Within r²SCAN, Sr3Nb2O8 in R-3m is found to have a calculated least direct gap of 5.00 eV. Within HSE, Ge1 Se3 Tl2 in P-1 is found to have a calculated least direct gap of 1.98 eV. In experiments on it, the band gap is 1.7 eV (triclinic). Within HSE, Bi1 K1 Na2 in Fm-3m is found to have a calculated least direct gap of 0.46 eV and a calculated band gap with spin-orbit coupling of 0.00 eV. Within HSE, SnGe2O6 in Ibam is found to have a calculated least direct gap of 4.67 eV and a calculated band gap with spin-orbit coupling of 4.60 eV. Within HSE, RbBiZnTe3 in Cmcm is found to have a calculated least direct gap of 1.17 eV and a calculated band gap with spin-orbit coupling of 0.47 eV. Within HSE, Mg3 O6 W1 in P21/c is found to have a calculated least direct gap of 4.68 eV. Within HSE, BaGaH5 in Pmn21 is found to have a calculated least direct gap of 4.52 eV and a calculated band gap with spin-orbit coupling of 4.17 eV. Within HSE, Cr1 La2 Mg1 O6 in P-1 is found to have a calculated least direct gap of 2.45 eV and a calculated band gap with spin-orbit coupling of 2.45 eV. KBi5Nb4O18 in Cm was studied in HSE, where its calculated least direct gap equals 4.05 eV and its calculated band gap with spin-orbit coupling equals 3.73 eV. Within HSE, AgBiSCl2 in Cmcm is found to have a calculated least direct gap of 2.03 eV. Within HSE, In2 Sn1 Te1 in I-42d is found to have a calculated least direct gap of 0.22 eV and a calculated band gap with spin-orbit coupling of 0.00 eV. Within HSE, As1 Ba2 Mg1 P1 in Cmc21 is found to have a calculated least direct gap of 1.79 eV. Within HSE, O9 P3 Sm1 in C2221 (remark: 4f levels left out) is found to have a calculated least direct gap of 7.53 eV and a calculated band gap with spin-orbit coupling of 7.53 eV. Within HSE, Cs1 Ru1 S2 in C2/c is found to have a calculated least direct gap of 1.29 eV and a calculated band gap with spin-orbit coupling of 1.14 eV. Within HSE, Mg1 O5 Zr2 in Cmcm is found to have a calculated least direct gap of 6.17 eV and a calculated band gap with spin-orbit coupling of 6.04 eV. SnSi4Te4Se in R3m was studied in HSE, where its calculated least direct gap equals 0.28 eV and its calculated band gap with spin-orbit coupling equals 0.21 eV. Al1 O4 P1 in P21 was studied in HSE, where its calculated least direct gap equals 7.44 eV. Within HSE, Ge1 Li2 O3 in Cmc21 is found to have a calculated least direct gap of 5.78 eV, a density of 3.50 g/cm³ and an energy above competing phases of -37 meV/atom. As measured, Ge1 Li2 O3 (Cmc21) has an optical gap of 6.0 eV and a density of 3.53 g/cm³ (294 K). Y4TiSi2O9F6 in Cmcm was studied in HSE, where its calculated least direct gap equals 4.60 eV. Within HSE, Cu2 Mg1 S3 Se1 Si1 in Cm is found to have a calculated least direct gap of 2.69 eV. O13 Ti8 in R-3 was studied in r2SCAN+U, where its calculated least direct gap equals 1.05 eV. Within HSE, O6 Sr3 W1 in P21/c is found to have a calculated least direct gap of 4.74 eV. α-Cd3P2 in P42/nmc was studied in HSE, where its calculated least direct gap equals 0.71 eV. Experimentally, Cd3P2 (P42/nmc) has a band gap of 0.5 eV. Within HSE, β-As2Te3 in R-3m is found to have a calculated least direct gap of 0.41 eV and a calculated band gap with spin-orbit coupling of 0.21 eV. In experiments on As2Te3 (C2/m), the band gap is 1.0 eV (298 K).